Benchmark for Re3Se7Br7 (P31c)

Volume: calculated: r²SCAN+rVV10 27.14 Å³/atom | lab: 27.21 Å³/atom (diffraction)